Crystal & Space group & Case & Functional & Remark & Highest optical phonon frequency at Γ [1/cm] & experiment \\
\hline
Cu2LuLaO2Te2 & P4mm & - & PBEsol & without LO-TO splitting & 453 & - \\
Cd3STe2 & Imm2 & -3% biaxial strain in the (001) plane & PBEsol+D4+SOC & without LO-TO splitting & 276 & - \\
LaBN2 & R-3m & biaxially strained by -2.25% in the (10-10) plane & r2SCAN & without LO-TO splitting & 1738 & - \\
WFr2OCl5 & I4mm & at 4 GPa & PET-MAD-S 1.6 (machine-learned potential) & without LO-TO splitting & 953 & - \\
ThSi2-type YSi2 & - & - & PET-OMat-S (machine-learned potential) & without LO-TO splitting & 392 & - \\
Al4AsBi3 & R3m & - & r2SCAN & without LO-TO splitting & 347 & - \\
BaO & F-43m & - & r2SCAN & without LO-TO splitting & 265 & BaO (Fm-3m): highest zone-centre phonon 146 cm⁻¹ (infrared TO mode) \\
ordered Zn0.5Hg0.5Te & P3m1 & (11-20)-plane biaxial strain: +3%, cell clamped out of plane & Stillinger-Weber (force field) & without LO-TO splitting & 255 & - \\
Au3W & Pmmm & - & EAM (force field) & doubtful: it relaxed to a cell whose proportions differ from the given one's by over 8%; without LO-TO splitting & 129 & - \\
CIN & R3m & at 3 GPa & LDA & without LO-TO splitting & 2159 & CIN (R3m) at ambient pressure: highest zone-centre phonon 2172 cm⁻¹ (78 K, Raman) \\
NOCl & P21/c & at 4 GPa & r2SCAN+D3(BJ) & without LO-TO splitting & 2023 & - \\
ordered Cd0.4Zn0.6Te & I-4m2 & - & r2SCAN & without LO-TO splitting & 190 & - \\